Calculated properties

CuPt-type InAlP$_{2}$, +1.5% axial strain in the [11-20] direction / HSE06@PBE / calculated band gap: 2.02 eV; vs observed: Al0.5In0.5P (alloy, F-43m): smallest direct gap 2.69 eV (film, 5 K)
Zr$_{2}$Fe (space group I4/mcm), [001], [110] shear strain component = +1.12% / GGA-PBEsol / calculated band gap: 0.00 eV; vs observed: unstrained Zr2Fe (I4/mcm): band gap 0 eV (a metal, no gap)
Sn$_{2}$SSe, 2D sheet / rSCAN / calculated band gap: 1.21 eV
Sc$_{2}$InGaO$_{6}$ (space group Cm), +1.5% axial strain in the [010] direction / GGA-PBE / calculated band gap: 2.97 eV
RbCsMg$_{2}$F$_{6}$ (space group P4/mmm) / LDA / calculated band gap: 6.86 eV
GeSi$_{9}$ (space group Imm2), [100], [001] shear strain component = +6.75% / GFN1-xTB (tight binding) (remark: doubtful: the gap is so narrow that the bands may be crossed or inverted) / calculated band gap: 0.13 eV
Mg$_{2}$Zn$_{2}$TeSe$_{3}$ (space group Fmm2), +1.5% (001) biaxial strain, out-of-plane dimension fixed / HSE06@PBE / calculated band gap: 2.28 eV
SbGaN$_{2}$ (space group P3m1) / GW (G0W0@LDA) / calculated band gap: 0.62 eV
Bi$_{2}$GaInS$_{6}$ (space group P-6m2), +3% axial strain in the [0001] direction / HSE06@PBE / calculated band gap: 1.06 eV
Sr$_{2}$CuCrO$_{4}$ (space group P4/mmm) / revPBE (remark: not the ground state) / calculated band gap: 0.00 eV
TiC (space group P6$_{3}$/mmc), +2% (10-10) biaxial strain, out-of-plane dimension fixed / GGA-PBE / calculated band gap: 0.00 eV
GaAl$_{7}$As$_{8}$ (space group P-4m2), biaxially strained by +3% in the (001) plane / GGA-PBE / calculated band gap: 1.06 eV
TiSiO$_{4}$ (space group Cmmm), +1% axial strain in the [001] direction / PBE0 / calculated band gap: 3.35 eV
W$_{2}$SSe$_{3}$ (space group Pmn2$_{1}$) / optB88-vdW / calculated band gap: 0.96 eV
SnS$_{2}$, 2D sheet, in-plane ε$_{xx}$ = ε$_{yy}$ = +3% / HSE06@PBE / calculated band gap: 2.47 eV
rock salt AgCl (space group Fm-3m), biaxially strained by +1.6% in the (111) plane / PBE+D3(BJ) / calculated band gap: 0.85 eV; vs observed: unstrained AgCl (rock-salt, Fm-3m): band gap 3.3 eV (indirect)
Bi$_{6}$Te$_{5}$Se (space group P3m1), +2% axial strain in the [1-100] direction / r²SCAN+D3(BJ) (remark: doubtful: the gap is so narrow that the bands may be crossed or inverted) / calculated band gap: 0.06 eV
MgSn$_{5}$O$_{6}$ (space group Cm), 10 GPa / r²SCAN+D3(BJ) (remark: doubtful: the gap is so narrow that the bands may be crossed or inverted) / calculated band gap: 0.12 eV
TiCl$_{3}$, 2D sheet / revPBE / calculated band gap: 0.00 eV
alpha-Ga2O3 (space group R-3c), at 15 GPa / revPBE / calculated band gap: 3.46 eV; vs observed: Ga2O3 (α, corundum, R-3c) at ambient pressure: band gap 5.1 eV
KNaO (space group F-43m), at 5 GPa / GGA-PBEsol / calculated band gap: 2.14 eV
SnSi$_{3}$ (space group P-4m2), [100], [001] shear strain component = +3.6% / LDA (VWN) (remark: doubtful: the gap is so narrow that the bands may be crossed or inverted) / calculated band gap: 0.03 eV
Sn$_{2}$GeSi$_{3}$N$_{8}$ (space group Pm), biaxially strained by -1% in the (001) plane / PBE0@PBE / calculated band gap: 3.98 eV
Cu$_{2}$FeSnS$_{4}$ (space group I-42m), +3% axial strain in the [110] direction / RPBE / calculated band gap: 0.00 eV; vs observed: unstrained Cu2FeSnS4 (I-42m): band gap 1.5 eV
Mg7V (space group I4/mmm), -2.4% biaxial strain in the (110) plane / GGA-PBE / calculated band gap: 0.00 eV
spinel ZnGa2O4 (space group Fd-3m), +1% uniaxial strain along [111] / GGA-PBEsol / calculated band gap: 2.46 eV
monoclinic GaAlO3 (space group C2/m), +1.6% uniaxial strain along [100], other dimensions held / GGA-PBE / calculated band gap: 3.30 eV; vs observed: GaAlO3 (alloy, R-3c): band gap 6.45 eV (film, XPS energy-loss onset)
1T-TaSe$_{2}$, +2% (0001) biaxial strain, out-of-plane dimension fixed / GGA-PBEsol / calculated band gap: 0.00 eV; vs observed: unstrained TaSe2 (phase not stated): band gap 0 eV (a metal, no gap)
cubic SrTiO$_{3}$, biaxially strained by +2.4% in the (110) plane / RPBE / calculated band gap: 1.59 eV; vs observed: unstrained SrTiO3 (Pm-3m): band gap 3.2 eV (bulk)
HfTiO$_{4}$ (space group P-4m2) / HSE / calculated band gap: 3.94 eV; vs observed: HfTiO4 (orthorhombic, Pbcn): optical gap 3.42 eV (film, annealed, indirect allowed transition, XPS Hf:Ti 0.38:0.62, optical absorption)
Li2BaMgP2O8 (space group P-3m1) / HSE06@PBE / calculated band gap: 6.77 eV
MgZn$_{4}$S$_{5}$ (space group R3m), -1.2% axial strain in the [11-20] direction / optB88-vdW / calculated band gap: 2.40 eV